{"formula": "cubic Mg-Al compound MgAl", "sg": "Fd-3m", "xc": "WC", "DOS near E_F (about ±0.2 eV) [states/eV per atom]": 0.420, "avg. Fermi velocity v_F [10⁵ m/s]": 9.973}
{"formula": "orthorhombic ordered Sn0.75Ge0.25O2", "sg": "Pmmm", "xc": "PBEsol", "hole effective mass (harmonic mean over directions) [m₀]": 1.519}
{"formula": "monoclinic ordered Ga0.25Al0.75N", "sg": "Pm", "case": "uniaxial [100] strain of -2%", "xc": "PBE", "calculated energy gap [eV]": 3.38, "experimental value": "Ga0.25Al0.75N (alloy, wurtzite, P63mc): band gap = 5.25 eV (film, 300 K, deep-UV photoluminescence)"}
{"formula": "LuAlTa2Se8", "sg": "Cm", "xc": "PET-MAD-S 1.6 (machine-learned potential)", "remark": "without LO-TO splitting", "highest phonon wavenumber at q = 0 (without LO–TO splitting) [1/cm]": 363}